Within DFT (r2SCAN), Gd3Pd2 in Pbam is found to have a ΔE_f of -0.66 eV/atom.
Within hybrid DFT (HSE06), tetragonal yttrium digermanate (carriers: electrons) is found to have a HSE06 minimum same-k energy spacing from the lowest conduction band to the next near the conduction band minimum (up to 5 eV) of 1.10 eV.
BaYCuTe3 in No. 63 was studied in DD-r²SCANH with spin-orbit coupling, where its DD-r2SCANH minimum direct gap minus fundamental gap equals 0.39 eV.
Within DFT (r2SCAN), the (001) surface of Ca4Ga2N in I41/amd is found to have a surface formation energy of 0.82 J m⁻².
Within DFT (r2SCAN), V2BC in Cmcm is found to have a modulus of rigidity (G) of 194 GPa and an elastic modulus of 474 GPa.
Within DFT (r2SCAN), Na2S2O7 in P-1 is found to have a modulus of rigidity (G) of 18 GPa and an elastic modulus of 45 GPa.
Within DFT (r2SCAN), Mg31Ru32GaP32 in No. 8 is found to have a ΔE_f of -0.68 eV/atom.
Na2Mn2C12O12·2H2O in No. 14 was studied in hybrid DFT (HSE06), where its calculated E_g (direct) equals 3.86 eV.
Mn5Si3-type Zr5Si3 was studied in DFT (r2SCAN), where its mass per unit volume equals 5.81 g/cm³, its formation energy ΔE_cp relative to the most competing phases equals 22 meV per atom, its atomization energy per atom equals 6.17 eV/atom and its Fermi-level density of states equals 0.37 per eV per atom. When it is measured, the density is 5.9 g/cm³.
Within DFT (r2SCAN), Heusler Co2MnGa is found to have a mass per unit volume of 8.80 g/cm³, an atomization energy per atom of 4.10 eV/atom and a Fermi-level density of states of 0.596 per eV per atom.
Within hybrid DFT (HSE06), Cd5OS4 in I-4 is found to have a V/N of 23.2 A^3/atom.
Within hybrid DFT (HSE06), Tl2HgSnSe4 in No. 121 is found to have a calculated energy band gap of 1.14 eV. Experimentally, it has a band gap of 1.26 eV.
Within r²SCAN+rVV10, the point defect Cl_i in ordered ZnTe0.25Se0.75 in No. 160 (remark: with the framework broken) is found to have a single-atom chlorine binding energy in the host of -1.24 eV.
The (101) surface of Zr24P8H in P2 was studied in r²SCAN+rVV10, where its surface formation energy equals 2.05 J m⁻².
Within a hydrogen-like model (on r²SCAN's band mass), interstitial Zn in AgInS2 in Pna21 (remark: a hydrogen-like estimate) is found to have a donor level below the CBM of 0.02 eV and an ionisation energy of the defect's deepest level with respect to the closer band edge of 0.10 eV.
Co7Ni3 in No. 38 was studied in DFT (r2SCAN), where its bulk elastic modulus equals 217 GPa.